DFT results

| formula | space group | system | experiment | functional | result |
|---|---|---|---|---|---|
| Ti2GeSeS4 | P21/m, #11 | (1 0 0) face | - | r2SCAN | surface energy γ 0.05 J m-2 |
| ordered Ge0.125Si0.875 | I-42m, #121 | start: r²SCAN | - | G₀W₀@r²SCAN | smallest direct quasiparticle gap from G0W0 on top of r2SCAN 1.37 eV; Eg,dir − Eg (G0W0 on r2SCAN) 0.13 eV |
| SrAl12O19 | P63/mmc, #194 | - | - | an estimate of Ce³⁺'s light (PBEsol ΔSCF and a learned potential's force constants) | predicted Stokes shift ΔS of the Ce³⁺ activator 0.42 eV; estimated FWHM of each of the two Ce³⁺ emission bands at 300 K 268 meV |
| zircon LuVO4 | - | - | band gap = 3.87 eV (luminescence excitation spectra) | G0W0 with spin-orbit coupling | calculated VBM–CBM gap 5.11 eV |